DFT results

Within DFT-LDA, orthorhombic ordered Hf₀.₅Zr₀.₅O₂ in Pmmn, #59 (-1.6% equibiaxial strain in (001)) is found to have a longest Hf bond length in the first coordination shell of 2.292 Å and a perpendicular strain ε⊥ along the (001) normal of 0.773 %.
Within SevenNet-l3i5 (machine-learned potential), Ag2AlGaSe4 in I-42m is found to have an average volume per atom of 25.5 Å3/atom.
Within PET-OMat-S (machine-learned potential), monoclinic ordered NbAs₀.₂₅P₀.₇₅ in C2, #5 (+1.2% [010] uniaxial strain) is found to have an average volume per atom of 16.7 Å3/atom.
monoclinic ordered W₀.₄Mo₀.₆ in C2/m, #12 (+0.75% [100] uniaxial strain) was studied in SevenNet-0 (machine-learned potential), where its average volume per atom equals 16.1 Å3/atom.
CsGaOS in Pmm2 (on the lattice of CsGaOSe) was studied in GGA-PBE, where its theoretical bandgap energy equals 0.00 eV.
In the lab, unstrained SiO2 (quartz, P3121) shows a band gap of 9.0 eV (approximate). Within GLLB-SC, orthorhombic SiO₂ in Ama2, #40 (+2% equibiaxial strain in (100)) is found to have a theoretical bandgap energy of 10.03 eV.
monoclinic In₂GaAs₃ in Cc, #9 was studied in AM05, where its theoretical bandgap energy equals 0.00 eV.
cubic ordered Sn₀.₆₂₅Ge₀.₃₇₅ in P-43m, #215 was studied in GFN1-xTB (tight binding), where its average volume per atom equals 29.6 Å3/atom.
Within SevenNet-0 (machine-learned potential), Al4NbC4 in P-3m1 is found to have a lowest optical-branch frequency at the BZ center (negative for an imaginary mode) of 60.39 cm⁻¹.
orthorhombic NiGaBO₄ in Pnma, #62 was studied in PBE+U, where its maximum spin magnetic moment on a single atom equals 1.800 μB.
Within WC, rhombohedral Zn₂AsI in R3m, #160 (-1% equibiaxial strain in (0001)) is found to have an average volume per atom of 26.4 Å3/atom.
Na6SiO in P-6m2 was studied in SevenNet-l3i5 (machine-learned potential), where its average volume per atom equals 22.5 Å3/atom.
Within GGA-PBE, WHfTe4 in P-6m2 (at 4 GPa) is found to have a near-Fermi-level density of states (DOS, window half-width ≈ 0.2 eV) of 0.318 states/eV per atom.
monoclinic InGa₂Al₃N₆ in Cm, #8 (+0.5% [001] uniaxial strain) was studied in PET-OMAD-S (machine-learned potential), where its elastic strain energy equals 0.256 meV/atom and its σ_uniaxial (tensile > 0) equals 1.457 GPa.
Within GGA-PBEsol, tetragonal TiSiO₄ in P-4m2, #115 (at 5 GPa) is found to have a length of lattice vector a of 3.176 Å, a crystallographic density Dx of 4.290 g/cm³, an average nearest-neighbour interatomic distance of 1.777 Å and a ⟨d⟩ from the Ti site to its 4 NNs of 1.813 Å.
rhombohedral GaAlSe₃ in R-3c, #167 was studied in AM05 (remark: doubtful: it includes the strain energy of another functional's geometry), where its ΔEf equals -0.54 eV atom⁻¹.
Experimentally, unstrained Te (P3221) has a volume of 33.77 Å³/atom (diffraction). trigonal Te (+0.8% equibiaxial strain in (0001)) was studied in PBE+D3, where its average volume per atom equals 33.7 Å3/atom.
tetragonal TiS₂ in I-42d, #122 (at 0.5 GPa) was studied in DFT-LDA, where its theoretical smallest valence-to-conduction band gap at the same k-point equals 1.658 eV.
Within GGA-PBEsol, MgCd3 in Pm-3m is found to have an elastic constant C44 of 9.65 GPa, a Hill-averaged Poisson ratio of 0.400, a longitudinal wave velocity of the polycrystalline aggregate of 3.177 km/s, a transverse sound velocity vt of the polycrystalline aggregate of 1.298 km/s and a Debye temperature (elastic) of 159.7 K.
Within PBE+D3(BJ), trigonal ordered Sn₀.₇₅Si₀.₂₅ in P3m1, #156 (-3% equibiaxial strain in (0001)) is found to have an elastic strain energy of 18.69 meV/atom and an average in-plane normal stress (+ tensile, − compressive) of -2.956 GPa.
hexagonal Mn₃Co₃AsSbP in P-6, #174 (at 2.5 GPa) was studied in GGA-PBE, where its average volume per atom equals 13.0 Å3/atom.
BiSe3 in P4/mmm was studied in r2SCAN+D3(BJ) (remark: doubtful), where its near-Fermi-level density of states (DOS, window half-width ≈ 0.2 eV) equals 0.617 states/eV per atom and its mean carrier speed at the Fermi energy equals 9.241 10⁵ m/s.
Within PET-OMat-S (machine-learned potential), cubic NiRu₃Si₈ in Pm-3m, #221 is found to have a Voigt–Reuss–Hill shear modulus of 50.90 GPa, a Hill-averaged Young's modulus of 138.1 GPa, an elastic constant C11 of 205.7 GPa, an elastic constant C12 of 137.1 GPa, an elastic constant C44 of 66.32 GPa and a Hill-averaged Poisson ratio of 0.356.
orthorhombic TaNb₂P₃ in Fdd2, #43 ((001) in-plane biaxial strain of +1.5%, no out-of-plane cell relaxation) was studied in GGA-PBEsol, where its average nearest-neighbour interatomic distance equals 2.535 Å, its shortest P–neighbor distance in the first coordination shell equals 2.535 Å and its longest P bond length in the first coordination shell equals 2.556 Å.
Within r2SCAN+rVV10, B2 RuTi in Pm-3m is found to have a near-Fermi-level density of states (DOS, window half-width ≈ 0.2 eV) of 0.221 states/eV per atom and a mean carrier speed at the Fermi energy of 7.532 10⁵ m/s.
monoclinic Ru₆CoNiSi₄ in Pm, #6 was studied in PET-OMat-S (machine-learned potential), where its Voigt–Reuss–Hill shear modulus equals 92.42 GPa and its Hill-averaged Young's modulus equals 244.9 GPa.
In experiments on NbC (Fm-3m), the zone-centre TO phonon is 17 THz (zone-centre optical mode, TO and LO not distinguished). rock-salt NbC in Fm-3m, #225 was studied in SevenNet-0 (machine-learned potential) (remark: without LO-TO splitting), where its highest phonon wavenumber at q = 0 (without LO–TO splitting) equals 383 cm⁻¹.
In the lab, PbZrO3 (Pbam) shows a density of 8.3 g/cm³. Within r2SCAN meta-GGA, tetragonal PbZrO₃ in P4mm, #99 (remark: doubtful) is found to have a crystallographic density Dx of 7.857 g/cm³ and a lattice parameter c of 4.277 Å.
Within rigid-ion Morse (force field), orthorhombic Zn₂SnO₄ in Pbam, #55 ((001) in-plane biaxial strain of +1%, no out-of-plane cell relaxation) is found to have an elastic strain energy of 2.561 meV/atom and an average in-plane normal stress (+ tensile, − compressive) of 3.519 GPa.
A two-dimensional (2D) nanosheet of ScSbTe₃ was studied in HSE06 hybrid DFT, where its theoretical bandgap energy equals 1.57 eV.
Within GGA-PBEsol, rhombohedral Sb₄GaN₅ in R3m, #160 is found to have an average volume per atom of 18.2 Å3/atom.
Experiment gives Pt3Pb (Pm-3m) a volume of 16.71 Å³/atom (diffraction). Within r2SCAN meta-GGA, L12 Pt₃Pb in Pm-3m, #221 is found to have an average volume per atom of 17.1 Å3/atom.